DFT (PBEsol) gives Ga5AlN5Sb (P3m1) an average volume per atom of 13.6 Å^3/atom. PET-OMat-S (machine-learned potential) gives TaTiN2 (Imm2) (+2% biaxial strain in the (010) plane) an average volume per atom of 10.7 Å^3/atom. rigid-ion Morse (force field) predicts that MgGeO3 (magnesium metagermanate) (Cm) (+3% shear strain between [010] and [100]) has a ΔE vs. the undeformed cell of 2.175 meV/atom and a τ of 2.137 GPa. GLLB-SC gives AlB3N2P2 (P3m1) (remark: doubtful: the gap is so narrow that the bands may be inverted) a conduction-band effective mass of 0.04 mₑ. PET-OMat-S (machine-learned potential) predicts that CaSi6 (Cmcm) has a bulk modulus B of 71 GPa. DFT (PBEsol) gives CdHgSe2 (R3m) a Debye temperature from elastic constants of 159.1 K. DFT (PBE) gives WP (tungsten phosphide) (P-6m2) an average volume per atom of 14.7 Å^3/atom. Measurements on WP (Pnma) find a volume of 14.39 Å³/atom (diffraction). DFT (PBE) predicts that CuCrWS4 (P2/m) has a density of states within about 0.2 eV of the Fermi energy of 0.326 states/eV per atom, a spin polarization near the Fermi level of -34.92 % and a maximum atom-resolved spin moment of 2.261 μB. PBE0 gives W3MoSe7Te (Cm) (remark: doubtful: the k-points may have missed a band edge, or a crossing of bands) a computed band-gap energy of 2.02 eV. DFT (PBEsol) gives HfPd6Ge3Si3 (P-6m2) a D_calc of 9.264 g/cc, an average nearest-neighbor distance of 2.510 Å, a cell length a of 5.408 Å, a length of lattice vector c of 7.920 Å and a Hf-site bond length averaged over the 2 nearest neighbours of 2.719 Å. PET-OMat-S (machine-learned potential) gives LaRu3Si2 (P6/mmm) (-1% biaxial strain in the (10-10) plane) an average volume per atom of 16.7 Å^3/atom. Experimentally, unstrained LaRu3Si2 (P63/m) has a volume of 16.55 Å³/atom (diffraction). PBE+D3 predicts that GeSiO4 (P21) (-1.2% biaxial strain in the (100) plane) has an average volume per atom of 13.8 Å^3/atom. WC gives cubic BaCl2 (Fm-3m) a computed band-gap energy of 5.62 eV. DFT (r2SCAN) predicts that Ca2Sn (Pnma) (+1.5% shear strain between [010] and [100]) has a ΔE vs. the undeformed cell of 0.654 meV/atom and a τ of 0.433 GPa. DFT (PBEsol) gives NbTiV2Si4 (Pmmm) (-1% biaxial strain in the (010) plane) a cell length a of 3.377 Å, a lattice constant b of 4.354 Å, a length of lattice vector c of 7.386 Å, a D_calc of 5.427 g/cc, an average nearest-neighbor distance of 2.471 Å and a shortest bond length from Nb to its first coordination sphere of 2.577 Å. WC predicts that CuAuSn8 (C222) (remark: doubtful) has a density of states within about 0.2 eV of the Fermi energy of 0.462 states/eV per atom.